Rb6PdGe4Cl24 (space group C2/m) | HSE06 hybrid DFT | calculated electronic band gap: 2.93 eV
gamma-BiB3O6 (space group P21/c) | HSE06 hybrid DFT | calculated electronic band gap: 4.75 eV [expt.: BiB3O6 (C2): band gap 4.55 eV (single crystal)]